When rhombohedral Ni<sub>3</sub>TeO<sub>6</sub> (nickel orthotellurate) (R3) (-3% biaxial strain in the (0001) plane) is calculated with DFT (PBEsol), the largest spin moment on one atom is 1.431 μB, the energy relative to the unstrained cell is 17.94 meV/atom and the mean in-plane stress, positive in tension is -9.164 GPa. When unstrained Ni3TeO6 (R3) is measured, the ordered moment is 1.93 μB (for Ni, 1.5 K, neutron powder diffraction).

When CuScCr2Se6 (R3) is calculated with hybrid DFT (HSE06), the largest spin moment on one atom is 3.089 μB.

When tetragonal EuFe<sub>2</sub>As<sub>2</sub> (europium iron arsenide) (I4/mmm) is calculated with PW91, the largest spin moment on one atom is 6.659 μB. In experiments on EuFe2As2 (I4/mmm), the ordered moment is 6.8 μB (for Eu, in the orthorhombic phase that it takes on cooling).

When monoclinic Pd<sub>2</sub>CoNiO<sub>4</sub> (C2/m) is calculated with hybrid DFT (HSE06), the largest spin moment on one atom is 1.349 μB.

We ran DFT (PBE) on cubic Al<sub>2</sub>Mo (Fm-3m) (remark: doubtful) and found that its largest spin moment on one atom is 1.113 μB.

We ran DFT (r2SCAN) on rhombohedral Li<sub>2</sub>NiMn<sub>3</sub>O<sub>8</sub> (R-3m) (+0.5% biaxial strain in the (0001) plane) (remark: not the ground state) and found that its largest spin moment on one atom is 2.582 μB. When unstrained LiNi0.5Mn1.5O4 (cation-ordered cubic spinel, P4332) is measured, the ordered moment is 2.8 μB (for Mn, 5 K, neutron powder diffraction).

When NiSiF6 (P4/mmm) is calculated with LDA+U, the largest spin moment on one atom is 1.805 μB.

We ran PBE+U on tetragonal Ag<sub>2</sub>Cr<sub>2</sub>MnO<sub>7</sub> (P-42<sub>1</sub>m) and found that its largest spin moment on one atom is 4.500 μB.

We ran DFT (PBE) on Mn4SeTe3 (P4mm) and found that its largest spin moment on one atom is 3.593 μB.

When orthorhombic Cd<sub>2</sub>SnCuO<sub>4</sub> (Pmm2) is calculated with DFT (PBEsol), the largest spin moment on one atom is 0.513 μB.

When a sheet of CoCl2 is calculated with hybrid DFT (HSE06), the largest spin moment on one atom is 2.650 μB.

When orthorhombic Rb<sub>2</sub>MnSe<sub>2</sub> (Ibam) is calculated with DFT (PBEsol), the largest spin moment on one atom is 4.126 μB.

When EuIrIn (Pnma) is calculated with PBE+U, the largest spin moment on one atom is 6.710 μB.

When rhombohedral Cr<sub>3</sub>MnSi<sub>4</sub> (R3) (+0.8% biaxial strain in the (0001) plane) is calculated with DFT-LDA (remark: doubtful), the largest spin moment on one atom is 0.303 μB.

When Li2MnN2O8 (P4bm) is calculated with DFT (r2SCAN), the largest spin moment on one atom is 2.460 μB.

When a sheet of VPBr (+1% biaxial strain in its plane) is calculated with hybrid DFT (HSE06) (remark: doubtful: a missing or small moment may come from starting with too little spin, or none), the largest spin moment on one atom is 0.031 μB.

We ran DFT (r2SCAN) on trigonal VMoSeTe<sub>3</sub> (P3m1) (on the lattice of WMoSeTe3) and found that its largest spin moment on one atom is 1.107 μB.

We ran DFT (PBE) on monoclinic Na<sub>2</sub>CuF<sub>4</sub> (P2<sub>1</sub>/c) and found that its largest spin moment on one atom is 0.714 μB.

We ran hybrid DFT (HSE06) on an isolated sheet of NiCl<sub>2</sub> (nickel(II) chloride) (-1.2% biaxial strain in its plane) and found that its largest spin moment on one atom is 1.581 μB.

We ran PBE+U on rhombohedral Eu<sub>5</sub>Ni<sub>2</sub>B<sub>6</sub> (R-3m) and found that its largest spin moment on one atom is 6.910 μB.

When cubic La<sub>2</sub>FeAlO<sub>6</sub> (Fm-3m) (at 5 GPa) is calculated with PBEsol+U, the largest spin moment on one atom is 3.886 μB.

We ran SCAN on Li2CoSnS4 (Fmm2) and found that its largest spin moment on one atom is 2.388 μB.

When KAgVF6 (F-43m) is calculated with hybrid DFT (HSE06), the largest spin moment on one atom is 1.016 μB.

When LiEuPb (P63mc) is calculated with PBE+U, the largest spin moment on one atom is 6.770 μB.